DFT results

Calculations on Ge$_{2}$BiSbTe$_{5}$ (Cm, #8) with HSE06 hybrid DFT (remark: doubtful) yield a calculated band gap E$_{g}$ of 0.15 eV.

With r2SCAN meta-GGA, we obtain for the IrNiGe$_{2}$(0 1 0) surface (P2$_{1}$/m, #11) (thickness t = 5.4 Å) a calculated band gap E$_{g}$ of 0.00 eV.

Calculations on scheelite-type PbWO4 (I41/a) with r2SCAN meta-GGA yield a calculated band gap E$_{g}$ of 3.39 eV. Experimentally, it has a band gap of 3.9 eV (scheelite).

Calculations on the orthorhombic BaH$_{2}$(0 1 0) surface (thickness t = 10.3 Å) with PBE0 yield a calculated band gap E$_{g}$ of 4.03 eV.

Calculations on the (110) surface of KNaLi2Te2 (Pmma) (7.0 Å film) with HSE06 hybrid DFT yield a calculated band gap E$_{g}$ of 2.50 eV.

Calculations on the GaAl$_{2}$PAs$_{2}$(11$\bar{2}$0) surface (P3m1, #156) (thickness t = 5.9 Å) with r2SCAN+D3(BJ) yield a calculated band gap E$_{g}$ of 0.58 eV.

Calculations on the NiAs-type CrSe(10$\bar{1}$0) surface (P6$_{3}$/mmc, #194) (thickness t = 9.8 Å) with DFT (PBE) (remark: not the ground state) yield a calculated band gap E$_{g}$ of 0.00 eV.

With DFT (PBEsol), we obtain for the GeSnC$_{2}$(11$\bar{2}$0) surface (R3m, #160) (thickness t = 3.4 Å) a calculated band gap E$_{g}$ of 0.00 eV.

Calculations on the wurtzite CdTe(10$\bar{1}$0) surface (thickness t = 16.2 Å) with HSE06@PBE yield a calculated band gap E$_{g}$ of 1.70 eV. Experimentally, CdTe (wurtzite, P63mc) has a band gap of 1.53 eV (nanostructure, micro-photoluminescence).

With vdW-DF-cx, we obtain for the (11-20) surface of CsRbClI (R3m) (5.1 Å film) a calculated band gap E$_{g}$ of 4.26 eV.

With rev-vdW-DF2, we obtain for the NbWGe$_{2}$Si$_{2}$(0 1 0) surface (Cm, #8) (thickness t = 9.8 Å) a calculated band gap E$_{g}$ of 0.00 eV.

With PBE0@PBE, we obtain for a freestanding sheet of PbSe (Cmcm, #63) (2 layers thick) a calculated band gap E$_{g}$ of 2.21 eV. In experiments on bulk PbSe (rocksalt, Fm-3m), the band gap is 0.26 eV (direct).

Calculations on InGaN$_{2}$ (P3m1, #156) with GW (G0W0@PBE) yield a calculated band gap E$_{g}$ of 0.77 eV. In the lab, In0.5Ga0.5N (alloy, wurtzite, P63mc) shows a band gap of 1.75 eV (film, 295 K, optical absorption).

Calculations on FeCoNi (I4mm) with DFT (PBEsol) yield a calculated band gap E$_{g}$ of 0.00 eV.

Calculations on a freestanding sheet of Sc$_{4}$COCl$_{4}$ (P2/m, #10) (2 layers thick) with PBE+D3(BJ) yield a calculated band gap E$_{g}$ of 0.00 eV.

With DFT (PBEsol), we obtain for a (0 0 1) slab of cuprostibite (Cu$_{2}$Sb) (thickness t = 18.4 Å) a calculated band gap E$_{g}$ of 0.00 eV. As measured, bulk Cu2Sb (P4/nmm) has a band gap of 0 eV (a metal, no gap).